Calculated properties

- AlN [P-6m2]: PBE (remark: doubtful: the gap is so narrow that the bands may be crossed or inverted) calculated band gap 0.08 eV [experiment: AlN (wurtzite, P63mc): band gap = 6.2 eV (298 K)]
- ordered Ta0.25Nb0.75N [C2]: rVV10 (remark: doubtful: the k-points may have missed a band edge, or a crossing of bands) calculated band gap 0.43 eV
- ordered Nb0.5Ta0.5Si [Pmm2]: LDA calculated band gap 0.00 eV
- ordered Hg0.25Zn0.75S0.75Te0.25 [Cm]: vdW-DF-cx calculated band gap 0.00 eV
- TiW2NbC4 [Pmm2], at 5 GPa: LAK calculated band gap 0.00 eV
- GeBi4Te7 [P-3m1]: rev-vdW-DF2 calculated band gap 0.40 eV [experiment: band gap = 0.21 eV (electrical resistivity)]
- ordered In0.625Al0.25Ga0.125Se [C2], lattice parameters set to In5Al2GaTe8 values: mBJ calculated band gap 0.74 eV
- manganese oxide (MnO2) [Pa-3], magnetic ordering: ferromagnetic: rSCAN (remark: doubtful: the gap is so narrow that the bands may be crossed or inverted) calculated band gap 0.11 eV [experiment: MnO2 (β): band gap = 0.26 eV (thermal gap from intrinsic conduction, intrinsic conductivity vs temperature)]
- tetragonal BiOBr: LDA (VWN)+SOC calculated band gap 1.90 eV [experiment: band gap = 2.83 eV (powder, diffuse reflectance)]
- yttrium scandium aluminum nitride (YSc4AlN6) [P4mm]: TPSS calculated band gap 0.00 eV
- scandium oxide (Sc2O3) [R3m], +2.4% strain along [11-20], no Poisson relaxation: WC calculated band gap 2.92 eV [experiment: unstrained Sc2O3 (Ia-3): band gap = 6.3 eV]
- rock-salt LaN [Fm-3m]: r²SCAN calculated band gap 0.22 eV